Simulation summary

(11-20) Al4Ir2RhTi surface [R-3m, #166], 6.4 Å film by DFT-PBEsol (remark: not the ground state) => magnetic moment per atom 0.00 Bohr magnetons per atom
Co4FeNi [P3m1, #156] by DFT-PBEsol => magnetic moment per atom 1.55 Bohr magnetons per atom
Ru3Rh3Co2 [R-3m], (11-20) surface, 5.3 Å film by DFT (r2SCAN) (remark: doubtful) => magnetic moment per atom 0.93 Bohr magnetons per atom
Ho2O3 [P-3m1] by TASK (remark: not the ground state) => magnetic moment per atom 1.60 Bohr magnetons per atom
(11-20) Br6CsMnY surface [P312, #149], 10.5 Å film by DFT-PBEsol => magnetic moment per atom 0.56 Bohr magnetons per atom
(11-20) CoIr surface [P-6m2, #187], 7.9 Å film by hybrid DFT (HSE06) => magnetic moment per atom 1.40 Bohr magnetons per atom
Co8Fe3Ni2Ru3 [Fmm2, #42] by DFT-PBEsol => magnetic moment per atom 0.84 Bohr magnetons per atom
(010) Co2La3Ni4 surface [C2/m, #12], 5.9 Å film by r2SCAN+rVV10 => magnetic moment per atom 0.43 Bohr magnetons per atom
FeGa8Ir4Mn [C2/m, #12] by hybrid DFT (HSE06) => magnetic moment per atom 0.44 Bohr magnetons per atom
AgCl3Co [Cmc21, #36] by r2SCAN+rVV10 (remark: not the ground state) => magnetic moment per atom 0.60 Bohr magnetons per atom
NiTa2O6 [P42/mnm], (001) surface, 4.5 Å film by DFT (r2SCAN) => magnetic moment per atom 0.22 Bohr magnetons per atom
VRuCoGa [P4mm] by DFT-PBEsol => magnetic moment per atom 0.25 Bohr magnetons per atom; vs expt.: VRuCoGa (alloy, Pm-3m): saturation moment per atom = 0.21 μB (5 K, VSM magnetisation isotherm up to 40 kOe)
(100) CoPd2 surface [C2/m, #12], 19.4 Å film by DFT-PBEsol => magnetic moment per atom 0.87 Bohr magnetons per atom
CrWN2 [R3m], (11-20) surface, 8.5 Å film by BEEF-vdW (remark: not the ground state) => magnetic moment per atom 0.80 Bohr magnetons per atom
HfS2SeTeV, 2D slab by rVV10 => magnetic moment per atom 0.20 Bohr magnetons per atom
Br6Li2Ru [P-31m, #162] by DFT (LDA) => magnetic moment per atom 0.21 Bohr magnetons per atom
LiMnIrO6 [P312], (11-20) surface, 7.5 Å film by r2SCAN+rVV10 (remark: doubtful) => magnetic moment per atom 0.19 Bohr magnetons per atom
Ru2PtGa3, (010) film, about 13 Å thick ({110} on the underlying cubic axes), with Fe for the outermost Ru by DFT (r2SCAN) => magnetic moment per atom 0.39 Bohr magnetons per atom
CoFe3Pd4 [I4/mmm, #139] by BEEF-vdW => magnetic moment per atom 1.50 Bohr magnetons per atom
AgErTe2 [P-421m, #113] by DFT-PBEsol => magnetic moment per atom 0.69 Bohr magnetons per atom
(001) NiPt surface [I41/amd, #141], 5.7 Å film by DFT (r2SCAN) => magnetic moment per atom 0.73 Bohr magnetons per atom
(11-20) AlCrF6 surface [R-3, #148], 7.4 Å film by hybrid DFT (HSE06) => magnetic moment per atom 0.38 Bohr magnetons per atom
Gd2InPd6 [P-3m1, #164] by DFT (r2SCAN) => magnetic moment per atom 1.60 Bohr magnetons per atom
AlCu3Ni [Cm, #8] by DFT (LDA) => magnetic moment per atom 0.00 Bohr magnetons per atom